C9H7FO4 (P-1): theory against experiment

Volume. Calculations give 9.43 Å³/atom with r²SCAN+rVV10. Measurements give 10.56 Å³/atom (296 K, diffraction).